First-principles data

Within r2SCAN meta-GGA, YIrAl (space group P-62m) is found to have a volume of 19.1 Å³/atom.
As measured, unstrained KNbO3 (P4mm) has a volume of 12.98 Å³/atom (diffraction). Within vdW-DF-C09, cubic perovskite KNbO3 (uniaxially strained by +2% along [001]) is found to have a volume of 12.9 Å³/atom.
C2N2 (space group Pbca) (ε_biax = +2% in the (001) plane) was studied in rev-vdW-DF2, where its volume equals 16.7 Å³/atom.
Within r2SCAN+SOC, SrPt2AlGe (space group P4/nmm) is found to have a volume of 19.6 Å³/atom.
Ir3CuAl4 (space group P2/m) was studied in PET-MAD-S 1.6 (machine-learned potential), where its volume equals 13.6 Å³/atom.
Experiment gives YSi2 (P6/mmm) a volume of 17.71 Å³/atom (diffraction). Within SCAN, YSi2 (space group P6/mmm) is found to have a volume of 19.0 Å³/atom.
Within PBE0, CsLiGeF6 (space group P312) is found to have a volume of 17.0 Å³/atom.
Within HSE06 hybrid DFT, LiBrF6 (space group R-3m) is found to have a volume of 15.5 Å³/atom.
In the lab, CuInS2 (I-42d) shows a volume of 21.20 Å³/atom (diffraction). CuAu-ordered CuInS2 (space group P-4m2) was studied in PET-OMat-S (machine-learned potential), where its volume equals 21.7 Å³/atom.
Within r2SCAN+D3(BJ), La2SeO5 (space group Aem2) is found to have a volume of 16.5 Å³/atom.
Within r2SCAN meta-GGA, LaTa2Ge2 (space group I4/mmm) (ε_biax = -0.75% in the (100) plane) is found to have a volume of 20.6 Å³/atom.
SrPb2Sb2 (space group R-3m) was studied in r2SCAN meta-GGA, where its volume equals 35.5 Å³/atom.
Within HSE06 hybrid DFT, CdHg3S4 (space group P-43m) is found to have a volume of 25.8 Å³/atom.
Cs2MnF6 (space group P-3m1) was studied in DFT (PBEsol), where its volume equals 17.6 Å³/atom.
Ru4Co2MnNi (space group Amm2) was studied in PET-OMat-S (machine-learned potential), where its volume equals 12.2 Å³/atom.
Sr2PtAuZn12 (space group I4/mmm) was studied in r2SCAN+SOC, where its volume equals 19.1 Å³/atom.